Computed values

Within HSE, tetragonal ThCuNO in P4/nmm is found to have a calculated minimum direct band gap of 1.462 eV and a median ħω of optical transitions of 6.179 eV.

Within r²SCAN, tetragonal Ba4SbTe2Br in I4/mmm is found to have a calculated minimum direct band gap of 0.946 eV.

Within HSE, orthorhombic BaCaPb in Pnma ((100) in-plane biaxial strain of -1%) is found to have a calculated minimum direct band gap of 0.719 eV.

Within HSE, LaY2Lu3O9 in Cm is found to have a calculated minimum direct band gap of 5.552 eV.

Within revM11, tetragonal Na2Bi2O2SSe in P4mm is found to have a calculated minimum direct band gap of 6.826 eV.

Within r2SCANh, orthorhombic MgGeS3 in Pnma is found to have a calculated minimum direct band gap of 1.163 eV and a median ħω of optical transitions of 4.163 eV.

MgCd4S3Te2 in R3m (+1.5% uniaxial strain along [0001]) was studied in HSE, where its calculated minimum direct band gap equals 0.942 eV, its strain energy E_s equals 1.166 meV/atom and its uniaxial stress (+ tensile, − compressive) equals 0.972 GPa.

AgGaSe2O8 in C2/m (+3.6% uniaxial strain along [001]) was studied in HSE12s, where its calculated minimum direct band gap equals 3.901 eV.

Within HSE06@PBE, GaAl5P4As2 in Cm (+2% biaxial strain in the (001) plane, other dimensions held) is found to have a calculated minimum direct band gap of 2.170 eV.

Within vdW-DF-cx, monoclinic CaAu2GeS2Se2 in C2 ((100) in-plane biaxial strain of -2.4%) is found to have a calculated minimum direct band gap of 1.653 eV.

In experiments on SnO2 (Pbcn), the band gap is 3.74 eV (film, optical transmission). Within DSH, α-PbO2-type SnO2 in Pbcn (-1.5% biaxial strain in the (100) plane) is found to have a calculated minimum direct band gap of 4.149 eV and a median ħω of optical transitions of 12.16 eV.

trigonal barium zincate (BaZnO2) in P3_121 ((10-10) in-plane biaxial strain of -2.4%) was studied in mBJ, where its calculated minimum direct band gap equals 4.224 eV.

monoclinic C7H7NO2Se4 in P2_1/c (with the lattice vectors of C7H7NO2S4) was studied in rVV10, where its calculated minimum direct band gap equals 1.278 eV.

triclinic C6H4ClNO2 in P1 (P = 2 GPa) was studied in HSE06+D3(BJ), where its calculated minimum direct band gap equals 4.398 eV.

Within r²SCAN, CdMgSe2 in P3m1 (+3.6% shear strain between [11-20] and [1-100]) is found to have a calculated minimum direct band gap of 1.720 eV.

As measured, unstrained TiO2 (anatase, I41/amd) has a smallest direct gap of 3.98 eV (experiment quoted from earlier work). Within LDA, anatase titanium dioxide ((001) in-plane biaxial strain of -2%) is found to have a calculated minimum direct band gap of 2.534 eV.

In the lab, BiOF (P4/nmm) shows a band gap of 3.6 eV (approximate value). rhombohedral bismuth oxyfluoride (BiOF) in R-3m was studied in HISS, where its calculated minimum direct band gap equals 5.226 eV.

monoclinic Ag2ZnSiSe2Te2 in C2 (with the lattice vectors of Ag2CdSiSe2Te2) was studied in HSEsol, where its calculated minimum direct band gap equals 0.917 eV.

Li2CdTe2 in P21/m was studied in HSE, where its calculated minimum direct band gap equals 1.354 eV.

Within r2SCAN+D3(BJ), NbOBr2 in C2/m is found to have a calculated minimum direct band gap of 1.046 eV.

Within GGA-PBEsol, CaZnCdTeO6 in R3 is found to have a calculated minimum direct band gap of 1.778 eV.

Within HSE, tetragonal Tl2CdPbS4 in I-42m is found to have a calculated minimum direct band gap of 1.528 eV and a directionally averaged hole effective mass (harmonic mean) of 0.534 m0.

Within HISS, tetragonal carbon diselenide (CSe2) in P4_2/mnm (P = 3 GPa) is found to have a calculated minimum direct band gap of 2.619 eV.

monoclinic Cu4Zn2SnGeSe8 in C2 (P = 1 GPa) was studied in TPSSh, where its calculated minimum direct band gap equals 0.759 eV.